Calculations on GaNb$_4$S$_8$ (space group R3m, rhombohedral) with r²SCAN yield a volume of 19.5 Å³ per atom. Experiment gives GaNb4S8 (F-43m) a volume of 19.15 Å³/atom (50 K, diffraction).
With r²SCAN, we obtain for Na$_7$O$_2$(PO$_4$) (space group Pna2$_1$, orthorhombic) a volume of 13.6 Å³ per atom.
Calculations on Ir$_5$Ge$_3$ (space group R$\bar{3}$m, rhombohedral) with r²SCAN yield a volume of 15.5 Å³ per atom.
With r²SCAN, we obtain for YIr4B4 (space group P42/n) a volume of 12.7 Å³ per atom.
With r²SCAN, we obtain for LaAl$_3$Te$_6$ (space group I422, tetragonal) a volume of 34.0 Å³ per atom.
With r²SCAN+U, we obtain for FeSb$_2$O$_4$ (space group P4$_2$/mbc, tetragonal) a volume of 16.0 Å³ per atom. Experiment gives it a volume of 15.60 Å³/atom (diffraction).
Calculations on Zn$_2$VO$_3$(AsO$_4$) (space group P$\bar{3}$, trigonal) (treated as non-magnetic) with r²SCAN+rVV10 yield a volume of 11.4 Å³ per atom.
Calculations on rock-salt ZrN with r²SCAN yield a volume of 12.1 Å³ per atom. As measured, ZrN (Fm-3m) has a volume of 11.99 Å³/atom (diffraction).